Simulation summary

Within DFT-PBE, TiPtSi (Pnma) is found to have an a-axis lattice constant of 6.371 angstrom, a cell length b of 3.816 angstrom, a cell length c of 7.395 angstrom, a mass density of 10.01 g/cm³, a mean nearest-neighbour (NN) spacing of 2.484 angstrom and a minimum nearest-neighbour distance of 2.402 angstrom. Experiment gives TiPtSi (Pnma) a = 6.335, b = 3.801, c = 7.336 Å (powder XRD, on the paper's own axes).

Within PBE+D3(BJ), AsPN2F4 (No. 8) is found to have an a-axis lattice constant of 5.417 angstrom, a cell length b of 8.713 angstrom and a cell length c of 5.010 angstrom.

ordered Ge0.625Si0.375 (No. 8) was studied in DFT-r2SCAN, where its a-axis lattice constant equals 14.65 angstrom, its cell length b equals 3.928 angstrom and its cell length c equals 6.798 angstrom.

Within DFT-PBE, chlorine replacing iodine in lithium iodide (LiI) (No. 186) (1 of 18 replaced) is found to have an a-axis lattice constant of 4.538 angstrom, a cell length c of 7.352 angstrom, a mean distance between the dopant and its 4 nearest neighbours of 2.462 angstrom and an atomic volume change ΔΩ/Ω0 of -2.397 %.

Within DFT-r2SCAN, GaAl2PAs2 (No. 8) is found to have an a-axis lattice constant of 13.14 angstrom, a cell length b of 3.964 angstrom and a cell length c of 5.603 angstrom.

Within DFT-PBE, sulfur replacing antimony (site 2 of 4) in ordered In0.75Ga0.25Sb (No. 8) (dopant: S, 12.5%) is found to have an a-axis lattice constant of 15.14 angstrom, a cell length b of 4.599 angstrom, a cell length c of 7.985 angstrom, a mean distance between the dopant and its 4 nearest neighbours of 2.696 angstrom and an atomic volume change ΔΩ/Ω0 of -1.865 %.

ordered NbMoS0.5Se3.5 (No. 156) was studied in PBE+D3(BJ), where its a-axis lattice constant equals 3.335 angstrom and its cell length c equals 25.08 angstrom.

ordered YSc0.5In0.5N2 (No. 139) was studied in DFT-PBE, where its a-axis lattice constant equals 4.768 angstrom and its cell length c equals 9.589 angstrom.

Bromine replacing chlorine in Cs2AgSbCl6 (No. 139) (1 of 18 replaced) was studied in DFT-PBEsol, where its a-axis lattice constant equals 7.471 angstrom, its cell length c equals 10.65 angstrom, its mean distance between the dopant and its 2 nearest neighbours equals 2.752 angstrom and its atomic volume change ΔΩ/Ω0 equals 0.795 %.

Within DFT-PBE, Y2O2Se (P-3m1) is found to have an a-axis lattice constant of 3.845 angstrom and a cell length c of 6.834 angstrom.

Within DFT (LDA), trigonal Te (P3121) is found to have an a-axis lattice constant of 4.278 angstrom, a cell length c of 5.927 angstrom, a mass density of 6.765 g/cm³, a mean nearest-neighbour (NN) spacing of 2.899 angstrom and a minimum nearest-neighbour distance of 2.899 angstrom. Experiment gives it a = 4.457, c = 5.927 Å (hexagonal) and a density of 6.24 g/cm³ (hexagonal-rhombohedral, 293 K).

Fluorine replacing oxygen (site 2 of 6) in lanthanum yttrium oxide (La3YO6) (No. 156) (dopant: F, 5.56%) was studied in DFT-PBE, where its a-axis lattice constant equals 3.881 angstrom, its mean distance between the dopant and its 4 nearest neighbours equals 2.494 angstrom and its atomic volume change ΔΩ/Ω0 equals 0.272 %.

indium gallium aluminum antimonide (InGaAlSb3) (No. 25) was studied in DFT-PBEsol, where its a-axis lattice constant equals 4.426 angstrom, its cell length b equals 4.429 angstrom and its cell length c equals 18.83 angstrom.

Sb substituting for Te in rock-salt SnTe (Fm-3m) (1 in 16) was studied in DFT-PBEsol, where its a-axis lattice constant equals 6.268 angstrom, its mean distance between the dopant and its 6 nearest neighbours equals 3.061 angstrom and its atomic volume change ΔΩ/Ω0 equals -1.151 %.

ordered Hf0.5Zr0.5Se2 (No. 164) was studied in PBE+D3(BJ), where its a-axis lattice constant equals 3.727 angstrom and its cell length c equals 12.10 angstrom.

Within DFT-PBE, tin antimonide (SnSb) (No. 123) is found to have an a-axis lattice constant of 3.087 angstrom, a cell length c of 6.231 angstrom, a mass density of 6.727 g/cm³, a mean nearest-neighbour (NN) spacing of 3.087 angstrom and a minimum nearest-neighbour distance of 3.087 angstrom. When SnSb (B1, Fm-3m) is measured, the density is 6.94 g/cm³.